Simulation summary

## orthorhombic NaGe₂N₃ (Cmc2₁)
hybrid DFT (HSE06) results
κph(300 K) along a from HSE06 Boltzmann transport calculations: 26.87 W m⁻¹ K⁻¹
lattice contribution to the thermal conductivity along b at 300 K (Boltzmann transport, HSE06 hybrid functional): 33.52 W m⁻¹ K⁻¹
BTE-predicted c-direction phonon thermal conductivity κph at 300 K in HSE06: 34.15 W m⁻¹ K⁻¹
Λ50 at 300 K (phonon BTE, HSE06): 197.5 nm
Tr(κL)/3 of the isotope-pure crystal at 300 K from the phonon Boltzmann equation with HSE06: 32.39 W m⁻¹ K⁻¹
fraction of the scattering of heat-carrying phonons arising from four-phonon (4ph) processes in an HSE06 Boltzmann transport calculation at 300 K: 6.1 %

## Hf3InC2 (P63/mmc)
anisotropic Eliashberg theory in r²SCAN results
Tc within anisotropic Migdal-Eliashberg theory at the r2SCAN level: 0.0 K

## Zn5Se4S (I-4)
hybrid DFT (HSE06) results
calculated band gap: 2.64 eV
experimental value: ZnS0.2Se0.8 (P63mc): band gap = 2.84 eV (nanostructure, UV-vis absorption edge)

## tetragonal Zn₃BeSe₄ (I4̄2m)
r²SCAN+rVV10 results
highest AO figure of merit for longitudinal acoustic waves: 2.99 10⁻¹⁵ s³/kg
Brillouin figure (n⁷p²/ρv)_max: 58.6 10⁻⁹ m² s/kg
mean refractive index change per unit pressure: -0.33 10⁻³ per GPa
maximum stress-optic coefficient: 18.1 per TPa

## 3R-AgInO₂
r²SCAN+rVV10 results
formation enthalpy: -1.27 eV/atom

## monoclinic Tb₃Ga₈(114) surface (C2/m)
DFT (r2SCAN) results
vacuum work function: 4.08 eV

## monoclinic LiOH·H₂O (C2/m)
DFT (r2SCAN) results
calculated min. direct gap: 5.64 eV

## orthorhombic ScGeTe₄ (Cmc2₁)
r²SCAN+rVV10 results
cell volume per atom: 29.7 A^3/atom

## chalcopyrite AgGaTe₂
DFT (r2SCAN) results
clamped-ion permittivity ε∞ computed with the r2SCAN functional: 9.91
experimental value: electronic permittivity = 11 (along c, 300 K)

## monoclinic ErThCo (P2₁/m)
isotropic Eliashberg theory in r²SCAN results
isotropic Eliashberg Tc (r2SCAN): 0.3 K

## monoclinic CrMoO₄ (C2/m)
Boltzmann equation in r²SCAN+U results
remark: without scattering by spins
r2SCAN+U Boltzmann-transport phonon thermal conductivity anisotropy factor (highest/lowest direction) at T = 300 K: 1.84
lattice thermal conductivity along the least conductive direction at 300 K (BTE, r2SCAN+U): 12.23 W m⁻¹ K⁻¹
r2SCAN+U direction-averaged lattice thermal conductivity κL at 300 K: 18.16 W m⁻¹ K⁻¹

## inverse spinel Zn₂SnO₄ (P4₁22)
hybrid DFT (HSE06) results
total magnetic moment per atom: 0.00 μ_B/atom

## monoclinic HfZr₅N₄ (C2/m)
the bands' velocities (r²SCAN, with PBEsol's spin-orbit correction) results
unscreened free-carrier plasma energy (r2SCAN meta-GGA, any SOC correction included): 3.38 eV

## orthorhombic Sn₇GeO₁₆ (Immm)
DFT (r2SCAN) results
modulus of rigidity (G): 101 GPa
modulus of elasticity in tension: 261 GPa

## chalcopyrite AgAlSe₂ (I4̄2d)
DFT (r2SCAN) results
density: 4.95 g/cc
energy relative to competing phases: -50 meV per atom
E_coh: 3.62 eV/atom
experimental value: density = 5.07 g/cm³ (chalcopyrite, X-ray)

## β′-MoO₃, temperature: 300
Boltzmann equation in the hybrid HSE06 results
mean phonon thermal conductivity at 300 K from Boltzmann transport with the HSE06 hybrid functional: 4.76 W m⁻¹ K⁻¹
phonon thermal conductivity κph in the direction where it is lowest, from the Boltzmann equation with HSE06 at 300 K: 3.07 W m⁻¹ K⁻¹
ratio of κL along the most conductive direction to that along the least conductive at 300 K (Boltzmann transport, HSE06): 2.44
average fractional linewidth Γ/ω at T = 300 K from the HSE06 phonon BTE: 3.56 %
wave-like tunneling fraction of κL at 300 K from the Boltzmann transport equation with HSE06: 21.96 %

## orthorhombic CaNiGe₂ (Cmcm)
r²SCAN, from the Fermi surface results
mean intraband plasma frequency: 4.79 eV

## EuTm2O4 (Pnma)
DFT (r2SCAN) results
bulk elastic modulus: 134 GPa

## kesterite-type Cu₂ZnSnS₄
HSE06 with spin-orbit coupling where it matters, over all directions results
CBM effective mass: 0.20 m_e

## Gd2Co2Zn (Immm)
DFT (r2SCAN) results
total magnetic moment per atom: 2.73 μ_B/atom

## tetragonal GdAuTe₂ (P4̄2₁m)
hybrid DFT (HSE06) results
calculated band gap: 0.90 eV

## orthorhombic HfCrAl (Amm2)
DFT (r2SCAN) results
modulus of rigidity (G): 82 GPa
modulus of elasticity in tension: 198 GPa

## CuAlSeS (I212121)
hybrid DFT (HSE06) results
largest eigenvalue of the κl tensor at 300 K (HSE06 + BTE): 5.06 W m⁻¹ K⁻¹
increase in lattice thermal conductivity on isotopic purification at 300 K (HSE06): 0.61 %

## double perovskite Ba₂NiWO₆
hybrid DFT (HSE06) results
remark: without scattering by spins
κph(300 K) along a from HSE06 Boltzmann transport calculations: 5.59 W m⁻¹ K⁻¹
lattice contribution to the thermal conductivity along b at 300 K (Boltzmann transport, HSE06 hybrid functional): 5.59 W m⁻¹ K⁻¹
BTE-predicted c-direction phonon thermal conductivity κph at 300 K in HSE06: 5.59 W m⁻¹ K⁻¹
Tr(κL)/3 of the isotope-pure crystal at 300 K from the phonon Boltzmann equation with HSE06: 5.64 W m⁻¹ K⁻¹
largest eigenvalue of the κl tensor at 300 K (HSE06 + BTE): 5.59 W m⁻¹ K⁻¹

## La2Cu2Sn (P4/mbm), (201) surface
DFT (r2SCAN) results
E_surf: 0.85 J/m2

## Sc2GaSn3 (I41/amd)
DFT (r2SCAN) results
cell volume per atom: 22.1 A^3/atom

## tetragonal TaNbN (P4/nmm)
Eliashberg theory (on r²SCAN's linear response, with PBEsol's spin-orbit correction) results
r2SCAN superconducting coherence length in the clean limit, including any spin-orbit correction: 176 nm
product λ⟨ω²⟩ of EPC constant and mean square phonon frequency in r2SCAN, with any SOC correction: 429 meV²
ω_log: 19.6 meV

## orthorhombic CsAuTe (Pmma)
r²SCAN+rVV10 results
bulk elastic modulus: 17 GPa

## monoclinic Sr₂LaBiO₆ (P2₁/c)
r²SCAN+rVV10 results
modulus of rigidity (G): 54 GPa
modulus of elasticity in tension: 141 GPa

## tetragonal Mg₂SnSiP₄ (I4̄)
DFT (r2SCAN) results
modulus of rigidity (G): 33 GPa
modulus of elasticity in tension: 87 GPa

## orthorhombic CuHg₂AlTe₄(100) surface (Pmn2₁)
r²SCAN+rVV10 results
E_surf: 0.34 J/m2

## orthorhombic CrMnP₂ (Pmc2₁)
DFT (r2SCAN) results
cell volume per atom: 14.0 A^3/atom